Simulation summary

Crystal & Symmetry & Case & Theory & Remark & Result & experiment \\
\hline
CuGdYO₄ & Cmcm & - & PBEsol & - & volume 12.3 Å³ per atom & - \\
GaIn₂Lu & P4/mmm & +1.6% uniaxial strain along [100] & WC & - & theoretical band gap 0.00 eV & - \\
Ba₂RbCsCl₆ & P4/mmm & - & PBE & - & formation energy -2.30 eV per atom & - \\
ZrSnCa₂O₆ & Fm3̄m & at 15 GPa & PET-MAD-S 1.6+D3(BJ) (machine-learned potential) & - & volume 12.4 Å³ per atom & - \\
ScGaO₃ & Cm & - & PBEsol & doubtful & hole mass (harmonic mean over directions) 2.071 m_e & - \\
Sr2HfTiO6 & I4/m & -1.5% biaxial strain in the (001) plane & PBEsol & - & lattice constant a 5.516 Å; lattice constant c 8.121 Å; density 6.687 g/cm³; mean distance to the nearest neighbour 2.083 Å; shortest distance from Ti to its first shell of neighbours 1.934 Å; longest distance from Ti to its first shell of neighbours 1.990 Å & - \\
ZrSSe & P6̄m2 & - & revTPSS & doubtful & density of states within about 0.2 eV of the Fermi level 0.229 states/eV per atom & - \\
CdTe & - & - & PBE & - & volume 35.9 Å³ per atom & volume 34.01 Å³/atom (diffraction) \\
Sn₂TaS₃Se₃ & P3m1 & - & PBE & doubtful: it includes the strain energy of another functional's geometry & formation energy -0.44 eV per atom & - \\
VHfO₄ & I4̄m2 & no spin & PBEsol & doubtful & density of states within about 0.4 eV of the Fermi level 0.603 states/eV per atom & - \\
alpha-Zn₃P₂ & - & - & PBE+D3(BJ) & - & theoretical smallest direct gap 0.313 eV & band gap 1.5 eV (300 K, direct) \\
CoAs & P6₃/mmc & - & PBEsol & - & volume 13.3 Å³ per atom & CoAs (Cmcm): volume 13.43 Å³/atom (diffraction) \\
RhCu3Al8 & C2 & +2.4% biaxial strain in the (001) plane & LDA & - & density of states within about 0.4 eV of the Fermi level 0.357 states/eV per atom; energy relative to the unstrained cell 6.066 meV/atom; mean in-plane stress, positive in tension 2.708 GPa & - \\
WNbO4 & Cmmm & - & PBE & - & density 8.144 g/cm³; mean distance to the nearest neighbour 2.006 Å; lattice constant a 7.020 Å; lattice constant b 7.086 Å; lattice constant c 2.794 Å; mean distance from the Nb site to its 6 nearest neighbours 2.068 Å & - \\
PbSi₅N₈ & R3̄m & on the lattice of GeSi5N8 & PBE & - & theoretical smallest direct gap 1.389 eV & - \\
Bi₂Te₃ & R3̄m & +0.8% biaxial strain in the (0001) plane & PET-OMAD-S+D3(BJ) (machine-learned potential) & - & volume 31.7 Å³ per atom & unstrained Bi2Te3 (R-3m): volume 33.87 Å³/atom (diffraction) \\
Pb3SSe2 & P-3m1 & - & PBEsol & - & elastic constant C33 80.30 GPa; elastic constant C44 49.07 GPa; Poisson's ratio (Hill average) 0.265; longitudinal speed of sound in a polycrystal 3.450 km/s; transverse speed of sound in a polycrystal 1.950 km/s; elastic Debye temperature 214.0 K & - \\
HfWN & P31m & +2.4% biaxial strain in the (11-20) plane & r²SCAN & - & lattice constant a 5.375 Å; lattice constant c 5.089 Å; density 15.04 g/cm³; mean distance to the nearest neighbour 2.133 Å; shortest distance from N to its first shell of neighbours 2.057 Å; longest distance from N to its first shell of neighbours 2.275 Å & - \\
Ti₂PbBaO₆ & I4mm & +1.6% biaxial strain in the (001) plane & HSEsol & - & theoretical band gap 3.11 eV & - \\
zinc blende CdS & F4̄3m & - & PBE & - & volume 26.1 Å³ per atom & volume 24.81 Å³/atom (diffraction) \\
TaTiPb₂O₆ & P4/mmm & - & PBEsol & - & density 9.658 g/cm³; mean distance to the nearest neighbour 2.135 Å; lattice constant a 3.989 Å; lattice constant c 7.988 Å; mean distance from the Ti site to its 6 nearest neighbours 1.995 Å & - \\
hcp Sc & P63/mmc & - & LDA & doubtful & volume 22.5 Å³ per atom & volume 24.97 Å³/atom (diffraction) \\
cubic perovskite FeLaO₃ & - & at 4 GPa & LAK & doubtful & volume 12.1 Å³ per atom & FeLaO3 (Pnma) at ambient pressure: volume 12.10 Å³/atom (50 K, diffraction) \\
SnGe₃Si₂N₈ & Pm & +2.4% uniaxial strain along [100] & WC & - & theoretical band gap 2.03 eV & - \\